{"compound": "Mg6SiZn", "space_group": "Pm-3, #200", "method": "DFT (LDA)", "mean atomic volume [Å³/atom]": 19}
{"compound": "Cl4CuNa3", "space_group": "I-42m, #121", "method": "DFT-PBEsol", "formation energy [eV/atom]": -1.4}
{"compound": "SSe3Sn6Te2", "space_group": "Pmm2, #25", "method": "DFT-PBEsol", "remark": "without LO-TO splitting", "top zone-centre optical mode [cm⁻¹]": 182}
{"compound": "AlLiO6Si2", "space_group": "C222, #21", "method": "DFT-PBEsol", "mean atomic volume [Å³/atom]": 13, "lab value": "AlLiO6Si2 (C2/c): volume 9.73 Å³/atom (297 K, diffraction)"}
{"compound": "ordered Ga0.25Al0.75As0.5P0.25Sb0.25", "space_group": "Pm, #6", "method": "DFT-HSE06", "remark": "without LO-TO splitting", "top zone-centre optical mode [cm⁻¹]": 413}
{"compound": "BaIr", "space_group": "R-3m, #166", "system": "at 8 GPa", "method": "DFT-HSE06", "remark": "doubtful", "net magnetization [μB per atom]": 0.0}
{"compound": "AuBa2FO2", "space_group": "R-3m, #166", "method": "PET-OMAD-S (machine-learned potential)", "remark": "without LO-TO splitting", "top zone-centre optical mode [cm⁻¹]": 580}
{"compound": "Br4Cu2Zn", "space_group": "P-42m, #111", "system": "at 3 GPa", "method": "DFT-r2SCAN", "minimum optical phonon frequency ω_min at the Γ point (imaginary modes negative) [cm⁻¹]": 43.14}